{"compound": "hafnium nitride (HfN)", "space_group": "P6₃/mmc", "system": "optimized at 5 GPa, initially NiAs-type", "method": "DFT (LDA)", "density of electronic states g(E) within roughly 0.2 eV on either side of the Fermi level [states/eV per atom]": 0.380}
{"compound": "o-Ni₄B₃", "system": "-3% equibiaxial strain in (001)", "method": "DFT (PBEsol)", "atomic volume [Å³/atom]": 8, "observed": "unstrained Ni4B3 (Pnma): volume = 8.36 Å³/atom (diffraction)"}
{"compound": "Ge5Si9", "space_group": "R3m", "method": "PET-MAD-S 1.6 (machine-learned potential)", "atomic volume [Å³/atom]": 21}
{"compound": "Sn₂CTe₆", "space_group": "C222", "method": "DFT (r2SCAN)", "remark": "doubtful: it includes the strain energy of another functional's geometry", "formation enthalpy [eV/atom]": 0.5}
{"compound": "Bi₄Sb", "space_group": "I4/mmm", "method": "PBE+D3", "atomic volume [Å³/atom]": 30}
{"compound": "IrIn2", "space_group": "Fddd", "system": "-1.6% biaxial strain in the (010) plane", "method": "DFT (PBE)", "first-shell Ir bond distance (max.) [Å]": 2.926, "strain perpendicular to the (010) plane [%]": 1.612}
{"compound": "MnCoPI", "space_group": "P3m1", "method": "PET-OMat-S (machine-learned potential)", "lowest ω_opt(Γ) (< 0 if imaginary) [cm^-1]": 94.06}
{"compound": "MoTiN2", "space_group": "R3m", "method": "PET-OMAD-S (machine-learned potential)", "atomic volume [Å³/atom]": 12}
{"compound": "ScHfFe4", "space_group": "F-43m", "method": "PET-OMat-S (machine-learned potential)", "remark": "without LO-TO splitting", "highest Γ-point phonon frequency [cm^-1]": 342}
{"compound": "chalcopyrite silver gallium selenide", "space_group": "I-42d", "system": "-1.2% equibiaxial strain in (001)", "method": "DFT (PBEsol)", "lattice parameter a [Å]": 5.845, "unit cell dimension c [Å]": 11.30, "crystal density [g/cm³]": 5.774, "average nearest-neighbor distance ⟨d_NN⟩ [Å]": 2.464, "shortest Ga nearest-neighbour distance [Å]": 2.423, "first-shell Ga bond distance (max.) [Å]": 2.423, "observed": "unstrained AgGaSe2 (chalcopyrite, I-42d): density = 5.7 g/cm³ (298 K); unstrained AgGaSe2 (I-42d): a = 5.989 Å (powder X-ray diffraction)"}
{"compound": "lithium metaarsenite (LiAsO₂)", "space_group": "R-3m", "method": "MACE-MPA-0 (machine-learned potential)", "lowest ω_opt(Γ) (< 0 if imaginary) [cm^-1]": -206.2}
{"compound": "CaSnO2", "system": "sheet, +1.6% biaxial strain in its plane", "method": "DFT (r2SCAN)", "ionization potential [eV]": 4.1}
{"compound": "ZrPt2Se6", "space_group": "P-3m1", "system": "+1% uniaxial strain along [1-100]", "method": "PBE+D3(BJ)", "lattice parameter a [Å]": 3.768, "unit cell dimension c [Å]": 15.84, "crystal density [g/cm³]": 8.198, "average nearest-neighbor distance ⟨d_NN⟩ [Å]": 2.576, "shortest Se nearest-neighbour distance [Å]": 2.514, "first-shell Se bond distance (max.) [Å]": 2.701}
{"compound": "Ga₂TeSe", "space_group": "P-6m2", "system": "-3% equibiaxial strain in (0001)", "method": "PET-OMat-S+D3(BJ) (machine-learned potential)", "atomic volume [Å³/atom]": 26}
{"compound": "Co3Au3Sb2", "space_group": "P4mm", "method": "PW91", "magnetic moment [μ_B/atom]": 0.4}
{"compound": "Mg2ZnO3", "space_group": "P3m1", "method": "optB88-vdW", "calculated lowest direct bandgap [eV]": 1.990}
{"compound": "ZrS", "space_group": "P4/nmm", "system": "-2.25% biaxial strain in the (001) plane, other dimensions held", "method": "SevenNet-l3i5 (machine-learned potential)", "strain energy [meV per atom]": 20.98, "direction-averaged in-plane stress σ_ip (positive for tension) [GPa]": -8.895}
{"compound": "Ni₂RbF₅", "space_group": "Imma", "method": "PBE+U", "magnetic moment [μ_B/atom]": 0.5}
{"compound": "BaPSe₃", "space_group": "P2₁/c", "system": "under uniaxial strain of +1.6% in the [001] direction", "method": "DFT (PBE)", "atomic volume [Å³/atom]": 30, "observed": "unstrained BaPSe3 (P21/c): volume = 28.68 Å³/atom (diffraction)"}
{"compound": "Bi₂Ba₂O₂Se₃", "space_group": "C2/m", "system": "under uniaxial strain of -1.5% in the [010] direction", "method": "DFT (PBEsol)", "remark": "doubtful: the result may have an error that comes from the set-up or the analysis", "conduction-band effective mass [m_e]": 0.34}
{"compound": "ScBN₂", "space_group": "P-6m2", "method": "DFT (LDA)", "atomic volume [Å³/atom]": 13}
{"compound": "ditantalum nitride (Ta₂N)", "space_group": "P-3m1", "method": "DFT (PBE)", "lowest ω_opt(Γ) (< 0 if imaginary) [cm^-1]": 96.41}
{"compound": "CsRbOs4O12", "space_group": "I-4m2", "method": "DFT (PBEsol)", "atomic volume [Å³/atom]": 14}
{"compound": "cuprous aluminum tetrachloride (CuAlCl₄)", "space_group": "P-42c", "method": "PBEsol+D3(BJ)", "conduction-band effective mass [m_e]": 0.40}